First-principles data

rhombohedral MnHfF6 (R-3) by r²SCAN → theoretical electronic band gap 4.05 eV
tetragonal ordered Ta0.8Nb0.2Ir (101) surface (P4/mmm), 11.3 Å film by PET-OMat-S (machine-learned potential) → surface energy γ 2.59 J/m2
InGaF6 (R-3), (11-20) surface, 7.8 Å film by HISS → E_vac − E_CBM 5.29 eV
triclinic Mg5NiRh5P (P1), far pair by HSE06 (remark: doubtful: it includes the strain energy of another functional's geometry) → pairwise interaction energy ΔE_int (positive = repulsive) 0.100 eV
Bi4Si3O12 (I-43d), Cu substituting for Si, 1 in 6 by HSE06 → theoretical largest spacing between adjacent energy levels near the Fermi level 3.080 eV, theoretical energy separation between the highest filled and lowest empty states 0.000 eV, total spin magnetic moment of the cell 1 Bohr magnetons, largest single-site spin moment (m_max) 0.103 Bohr magnetons; vs measured: undoped Bi4Si3O12 (I-43d): optical gap 4.35 eV (single crystal, transmission cut-off wavelength)
rhombohedral GeBi2Se4 (R-3m), under +0.8% of biaxial strain in the (0001) plane (on the ordered crystal's own axes) by BLYP → electronic DOS in a window of about ±0.4 eV centered on the Fermi energy 0.462 states/eV per atom
orthorhombic BaTiO3 (C2221), rubidium at the barium position (site 2 of 2), 1 in 6 by r2SCANh (remark: doubtful) → theoretical largest spacing between adjacent energy levels near the Fermi level 1.662 eV; vs measured: undoped BaTiO3 (tetragonal, P4mm): band gap 3.3 eV
tetragonal MnIr7 (I4/mmm), vanadium at the manganese position, 1 in 4 by r²SCAN → substitutional energy -1.19 eV
Ga4P3As (I-42m), Ge substituting for As, 1 in 4 by r²SCAN → theoretical largest spacing between adjacent energy levels near the Fermi level 1.461 eV, theoretical energy separation between the highest filled and lowest empty states 0.000 eV; vs measured: GaP0.75As0.25 (alloy, F-43m): band gap 2.12 eV (300 K, indirect, single-crystal epitaxial film, optical measurement)
monoclinic Hf2Zr2Al2C5 (Cm), silicon at the aluminum position (4-fold site), 1 in 6 by HSE03 → electronic DOS in a window of about ±0.4 eV centered on the Fermi energy 0.227 states/eV per atom
orthorhombic ZrAg4 (001) surface (Immm), 14.5 Å film by SevenNet-0 (machine-learned potential) → surface energy γ 0.95 J/m2
rhombohedral TaMoS3Se (R3m), tellurium at the selenium position, 1 in 4 by HISS → electronic DOS in a window of about ±0.4 eV centered on the Fermi energy 0.306 states/eV per atom